DFT results

In experiments on Ag (Fm-3m), the plasma energy is 9.01 eV (Drude fit by eye to infrared optical constants). Within PBE, fcc Ag is found to have a density of electronic states g(E) within roughly 0.2 eV on either side of the Fermi level of 0.275 states/eV per atom, an avg. Fermi velocity vF of 13.87 10⁵ m/s, a free-carrier plasma energy averaged over all directions of 8.957 eV and a direction-averaged ρλ of 8.705 10⁻¹⁶ Ω m². Within PBE, Nb4CN3 (space group Pm-3m, no. 221) is found to have a density of electronic states g(E) within roughly 0.2 eV on either side of the Fermi level of 0.477 states/eV per atom, an isotropic shear modulus μ (Hill approximation) of 151.8 GPa, a VRH Young's modulus of 391.1 GPa, a single-crystal elastic constant C11 of 629.5 GPa, a single-crystal elastic constant C12 of 147.7 GPa and a single-crystal elastic constant C44 of 110.4 GPa.